In experiments on CuCr2O4 (I41/amd), the ordered moment is 2.61 μB (for Cr, the total of its ferrimagnetic and antiferromagnetic components, at 2 K, by neutron diffraction, on a powder) and the saturation moment per atom is 0.071 μB (tetragonal spinel (c/a < 1), approximate). r2SCAN+U predicts that tetragonal CuCr2O4 [I41/amd, No. 141] has a highest magnetic moment on any atom of 2.40 Bohr magnetons, a saturation magnetisation μ_0M_s of 0.82 T and an energy advantage of parallel spin alignment over the best alternative arrangement of 17 meV per magnetic atom.